rhombohedral LaAlO3 (R-3c, #167)
functional: B3LYP
elastic tensor component C33: 382 GPa
elastic tensor component C44: 115 GPa
elastic tensor component C66: 109 GPa
observed: C33 = 411 GPa (Brillouin scattering and ultrasound), C44 = 121 GPa (Brillouin scattering and ultrasound), C66 = 93 GPa (Brillouin scattering and ultrasound)

filled skutterudite LaRu4Sb12
functional: GGA-PBEsol
elastic tensor component C33: 211 GPa
elastic tensor component C44: 41.8 GPa
elastic tensor component C66: 41.8 GPa

braunite (Mn7SiO12)
functional: HSE06
elastic tensor component C33: 328 GPa
elastic tensor component C44: 82.1 GPa
elastic tensor component C66: 58.4 GPa

wurtzite AgI
functional: PBE+D3
elastic tensor component C33: 43.2 GPa
elastic tensor component C44: 3.7 GPa
elastic tensor component C66: 3.8 GPa
observed: C33 = 35.4 GPa (wurtzite, 298 K), C44 = 3.73 GPa (295 K), C66 = 3.99 GPa (wurtzite, 298 K)